SnGeCO in P3m1, #156
functional: GGA-PBEsol
average volume per atom: 15 Å³ per atom

CsAuF<sub>2</sub> in R-3m, #166
functional: PET-MAD-S 1.6 (machine-learned potential)
min. optical phonon freq. at Γ (imag. as negative): -139.7 cm^-1

LiCuMnO<sub>3</sub> in C2/m, #12
functional: PBE+U
formation energy per atom: -1.7 eV per atom

Ga<sub>3</sub>AlAs<sub>4</sub> in P3m1, #156
functional: r²SCAN
average volume per atom: 23 Å³ per atom

Sn3SiC4 in P-43m
functional: GGA-PBE
lattice parameter a: 4.902 Å
volumetric mass density: 6.095 g cm⁻³
average nearest-neighbor distance: 2.034 Å
minimum distance from Si to its nearest neighbors: 1.941 Å
distance from silicon to the furthest atom in its first coordination sphere: 1.941 Å

TiNb<sub>2</sub>Mo<sub>3</sub>Co<sub>7</sub> in R3m, #160
functional: MACE-MPA-0 (machine-learned potential)
formation energy per atom: -0.1 eV per atom

Mn2Sb3V3O14 in R-3m
functional: PBE+U
magnetization M: 0.5 μ_B/atom

AlBAs<sub>2</sub> in Amm2, #38
functional: rev-vdW-DF2
volumetric mass density: 3.590 g cm⁻³
average nearest-neighbor distance: 2.062 Å
lattice parameter a: 3.708 Å
cell parameter along the c axis: 6.604 Å
mean distance between the As site and its first-shell neighbors: 2.024 Å

SiGe in Imm2, #44
functional: SevenNet-l3i5 (machine-learned potential)
average volume per atom: 22 Å³ per atom

gamma''-FeN
functional: optB88-vdW
remark: without LO-TO splitting
ω<sub>max</sub>(Γ): 642 cm^-1

Mo<sub>2</sub>SeS<sub>3</sub>, ultrathin sheet
functional: GFN1-xTB (tight binding)
calculated direct gap E<sub>g</sub>,dir: 1.398 eV

Sr2TiHfO6 in P4/mmm
functional: SCAN
remark: doubtful
m<sub>h</sub>* (harmonic average over directions): 1.341 m_0

SnGe4S2Se3 in R3m
functional: GGA-PBE
remark: doubtful
m<sub>h</sub>* (harmonic average over directions): 0.237 m_0

HfMoPb2S4 in P-6m2, +3% uniaxial strain along [1-100]
functional: rev-vdW-DF2
lattice parameter a: 3.453 Å
cell parameter along the c axis: 18.01 Å
volumetric mass density: 7.428 g cm⁻³
average nearest-neighbor distance: 2.569 Å
minimum distance from Hf to its nearest neighbors: 2.534 Å
distance from hafnium to the furthest atom in its first coordination sphere: 2.550 Å

CoNi<sub>4</sub>Si<sub>10</sub> in I4/m, #87, under 2.5 GPa pressure
functional: GGA-PBEsol
near-Fermi-level density of states (DOS, window half-width ≈ 0.4 eV): 0.225 states/eV per atom

NbPtSe<sub>4</sub> in P2/m, #10
functional: PBE+D3(BJ)
mean distance between the niobium site and the 6 closest atoms: 2.599 Å

LaYO<sub>3</sub> in P3m1, #156, +1.5% (10-10) biaxial strain
functional: GGA-PBE
CBM effective mass: 1.04 m_0

ScInTe<sub>3</sub> in P3m1, #156
functional: LDA
formation energy per atom: -0.6 eV per atom

Ba<sub>3</sub>SrZr<sub>2</sub>O<sub>8</sub> in Amm2, #38, uniaxially strained by +1.5% along [001]
functional: HSE06@PBE
calculated band gap: 5.1 eV

LaPt<sub>2</sub>GeSi in Pmm2, #25, +4.5% biaxial strain in (100), no Poisson relaxation
functional: GGA-PBE
near-Fermi-level density of states (DOS, window half-width ≈ 0.2 eV): 0.577 states/eV per atom
energy relative to the unstrained structure: 65.37 meV atom⁻¹
average in-plane stress (σ<sub>xx</sub> + σ<sub>yy</sub>)/2 (tensile > 0): 10.48 GPa

Ta2CN in C2/m
functional: GGA-PBE
average volume per atom: 11 Å³ per atom

CrMn<sub>3</sub>Ge<sub>4</sub> in R3, #146, uniaxially strained by -3.6% along [0001]
functional: GGA-PBE
near-Fermi-level density of states (DOS, window half-width ≈ 0.2 eV): 0.667 states/eV per atom
spin polarization near the Fermi level: 12.58 %
maximum spin magnetic moment on a single atom: 1.997 μ_B
energy relative to the unstrained structure: 7.222 meV atom⁻¹
uniaxial stress (+ tensile, − compressive): -5.026 GPa

CrSi2 in P6422, -0.75% biaxial strain in the (0001) plane
functional: GW (G0W0@PBE)
calculated band gap: 0.5 eV
expt.: unstrained CrSi2 (P6222): band gap = 0.35 eV

PbSiGe<sub>2</sub> in P-4m2, #115, +1% biaxial strain in (001), no Poisson relaxation
functional: rev-vdW-DF2
calculated band gap: 0.0 eV

ScInGaN3 in Imm2, +2.4% biaxial strain in the (001) plane
functional: PET-OMat-S (machine-learned potential)
average volume per atom: 14 Å³ per atom

fluorite-type PtAl2 in Fm-3m, -1% biaxial strain in the (001) plane
functional: GGA-PBEsol
remark: without LO-TO splitting
ω<sub>max</sub>(Γ): 315 cm^-1

Ag<sub>4</sub>GeSiSb<sub>4</sub> in Amm2, #38
functional: LDA
remark: doubtful: it includes the strain energy of another functional's geometry
formation energy per atom: 0.3 eV per atom

In<sub>2</sub>GaN<sub>2</sub>As in Imm2, #44
functional: GGA-PBE
remark: without LO-TO splitting
ω<sub>max</sub>(Γ): 533 cm^-1

ZrHfO4 in C2
functional: SevenNet-0 (machine-learned potential)
average volume per atom: 30 Å³ per atom

CoPt<sub>7</sub>Ni<sub>6</sub> in C2/m, #12, uniaxially strained by +0.5% along [001]
functional: EAM (force field)
average volume per atom: 13 Å³ per atom

SrPd in Cmcm, #63
functional: GGA-PBE
calculated band gap: 0.0 eV

W<sub>3</sub>MoSe<sub>6</sub>Te<sub>2</sub> in Pm, #6
functional: rev-vdW-DF2
average volume per atom: 22 Å³ per atom